Crystal & Symmetry & System & experiment & Theory & Remark & Result \\
\hline
Co4FePt3 & #139 & (001) in-plane biaxial strain of +2% & - & GGA-PBE & - & cell volume per atom 13.2 Å³ per atom \\
SiGe & #8 & - & Si0.5Ge0.5 (alloy, amorphous): optical gap 1.43 eV (film, hydrogenated a-Si,Ge:H, about 50 at.% Ge, magnetron sputtered, Tauc plot) & HSE06 hybrid DFT & doubtful: the step to a band edge, which was taken from another method's bands, may not hold here & calculated energy gap 0.87 eV \\
Ga2SeS & - & two-dimensional (2D) nanosheet & - & PET-OMAD-S (machine-learned potential) & - & enthalpy of formation -0.59 eV per atom \\
LiAgTa2O6 & R3 & - & - & GGA-PBE & doubtful & hole effective mass mh* harmonically averaged over directions 1.867 m₀ \\
rock-salt gadolinium monobismuthide & - & - & a = 6.295 Å & GGA-PBEsol & - & a-axis length 6.294 Å; calculated density 9.757 g/cm3; average distance from each atom to its closest neighbor 3.147 Å; shortest Bi–X distance (X in the first shell) 3.147 Å; distance from Bi to its farthest first-shell neighbor 3.147 Å \\
hexagonal tungsten silicide & - & - & a = 4.614, c = 6.414 Å (hexagonal), density 10.12 g/cm³ (CrSi2 type (C40), X-ray density) & GGA-PBE & - & a-axis length 4.613 Å; unit cell dimension c 6.646 Å; calculated density 9.762 g/cm3; average distance from each atom to its closest neighbor 2.579 Å; shortest Si–X distance (X in the first shell) 2.573 Å; distance from Si to its farthest first-shell neighbor 2.688 Å \\
Zn3S2Se & #156 & (0001) in-plane biaxial strain of +3% & - & optB88-vdW & - & cell volume per atom 22.4 Å³ per atom \\
MnS (manganous sulfide) & #119 & (001) in-plane biaxial strain of -2% & - & HSE06 hybrid DFT & - & net spin moment 0.00 μB per atom \\
CdSnCl4 & #12 & - & - & rev-vdW-DF2 & - & average distance from the Cd site to its 6 nearest neighbors 2.673 Å \\
Cu3Au-type HfIr3 & - & - & a = 3.933 Å & GGA-PBE & - & calculated density 20.14 g/cm3; average distance from each atom to its closest neighbor 2.803 Å; a-axis length 3.964 Å; average distance from the Hf site to its 12 nearest neighbors 2.803 Å \\
Zr4Ni2In5 & #10 & - & - & GGA-PBE & - & cell volume per atom 20.6 Å³ per atom \\
Ca2TiMnO6 & #225 & in the Sr2TiMnO6 lattice & - & GGA-PBE & - & largest local spin magnetic moment μ_spin 2.683 μB \\
LaTaN2O & #69 & uniaxial [010] strain of +2% & - & GGA-PBEsol & doubtful & effective mass of electrons 0.34 m₀ \\
Cd2Zn2SeSTe2 & #156 & - & - & Stillinger-Weber (force field) & - & elastic tensor component C44 26.64 GPa \\
PdCu2AuSn2 & #107 & - & - & PET-OMat-S (machine-learned potential) & - & B0 93 GPa \\
CuFe4AlSe8 & #216 & in the CuCo4AlSe8 lattice & - & GGA-PBE & - & net spin moment 0.29 μB per atom \\
Ta3SbO10 & Pm & - & - & MACE-MPA-0+D3(BJ) (machine-learned potential) & - & VRH shear modulus G 78.47 GPa; Hill Young's modulus EH 207.3 GPa; isotropic Poisson ratio (VRH) 0.321; longitudinal acoustic velocity (polycrystalline average) 6.548 km s⁻¹; transverse sound velocity vt of the polycrystalline aggregate 3.360 km s⁻¹; elastic Debye temperature θD 464.1 K \\
MnFeNi & P3m1 & - & MnFeNi (alloy, Fm-3m): shear modulus 76.1 GPa (293 K) & PET-OMat-S (machine-learned potential) & - & VRH shear modulus G 102.0 GPa; Hill Young's modulus EH 232.8 GPa; elastic tensor component C11 267.0 GPa; elastic tensor component C12 41.37 GPa; elastic tensor component C13 6.00 GPa; elastic tensor component C33 332.8 GPa \\
GeSb2Te4 (GST-124) & #119 & - & GeSb2Te4 (stable, layered, R-3m): density 6.467 g/cm³ (calculated from lattice parameters) & GGA-PBEsol & - & calculated density 6.386 g/cm3; average distance from each atom to its closest neighbor 2.968 Å; a-axis length 6.017 Å; unit cell dimension c 11.87 Å; average distance from the Sb site to its 6 nearest neighbors 3.017 Å \\
NaNdS2 & #166 & (0001) in-plane biaxial strain of -0.5% & - & GGA-PBE & - & out-of-plane strain ε⊥ for the (0001) orientation 0.399 % \\
MnFeCo2 & #99 & uniaxial [100] strain of -0.5% & - & PET-OMat-S (machine-learned potential) & - & strain-induced change in total energy 0.137 meV/atom; σ (uniaxial, tension positive) -1.063 GPa \\
NaMnO2 (sodium manganese(III) oxide) & #2 & (001) in-plane biaxial strain of -3.6% & - & GGA-PBEsol & doubtful & strain-induced change in total energy 22.87 meV/atom \\
rock-salt RbBr & Fm-3m & - & static permittivity 4.88 (single crystal, 298 K) & RPBE & - & static dielectric constant 6.8 \\
HfCoGe2Si2 & R3m & -3% biaxial strain in the (11-20) plane, other dimensions held & - & PET-MAD-S 1.6 (machine-learned potential) & - & strain-induced change in total energy 30.95 meV/atom; direction-averaged in-plane stress σip (positive for tension) -10.96 GPa \\
HgSnMgO3 & #25 & external pressure of 12 GPa & - & GGA-PBEsol & - & cell volume per atom 12.3 Å³ per atom \\
ZrFe6Si6 & #191 & - & - & PET-OMat-S (machine-learned potential) & not the ground state; without LO-TO splitting & highest phonon wavenumber at q = 0 (without LO–TO splitting) 473 cm-1 \\
Hf2SeS & Imm2 & - & - & GGA-PBEsol & - & enthalpy of formation -1.45 eV per atom \\
Pb2HfSnO6 & #25 & - & - & GGA-PBEsol & - & effective mass of electrons 0.34 m₀ \\
AlB2-type MgB2 & P6/mmm & +3% uniaxial strain along [1-100] & - & r2SCAN meta-GGA & without LO-TO splitting & highest phonon wavenumber at q = 0 (without LO–TO splitting) 702 cm-1 \\
Ga2AlBN4 & #8 & - & - & AM05 & - & hole effective mass mh* harmonically averaged over directions 0.719 m₀ \\
HfZrO4 (hafnium zirconate) & #7 & uniaxial ε_[010] = +2.4%, ε⊥ = 0 & - & GGA-PBEsol & - & calculated energy gap 3.99 eV \\
PtSe2 & - & sheet & - & RPBE & - & mean 2D Young's modulus 61.52 N/m \\